Calculated properties

DFT-LDA predicts that the (0 1 0) facet of O₄TaTi (Cmmm, orthorhombic) (d_slab = 6.8 Å) has a maximum spin magnetic moment on a single atom of 0.637 μB. DFT (PBEsol) gives a neutral Si-site vacancy in ordered Ge₁.₅Si₁.₅N₄ (R3, rhombohedral) (supercell size: 28 atoms) (remark: doubtful) a maximum spin magnetic moment on a single atom of 0.261 μB. DFT (PBEsol) predicts that a neutral Cu interstitial in β-K2CO3 (C2/c) (36-atom cell) (remark: doubtful: the result may have an error that comes from the set-up or the analysis) has a maximum spin magnetic moment on a single atom of 0.122 μB. r2SCAN meta-GGA predicts that the (001) surface of NiWO4 (P2/c) (9.8 Å film) has a maximum spin magnetic moment on a single atom of 1.657 μB. DFT (PBEsol) predicts that the (1 1 0) facet of NbO₄V (I4₁md, tetragonal) (d_slab = 4.7 Å) has a maximum spin magnetic moment on a single atom of 1.284 μB. rSCAN gives CsNiCl3 (P63/mmc) a maximum spin magnetic moment on a single atom of 1.570 μB. Experimentally, it has an ordered moment of 1.05 μB (for Ni, extrapolated to 0 K). DFT (PBE) predicts that a two-dimensional (2D) nanosheet of Se₄VW has a maximum spin magnetic moment on a single atom of 0.325 μB. r²SCAN+rVV10 gives MnO (R3̄m, rhombohedral) a maximum spin magnetic moment on a single atom of 4.159 μB. Measurements on MnO (R-3m) find an ordered moment of 4.7 μB (NaCl type, rhombohedrally distorted, for Mn).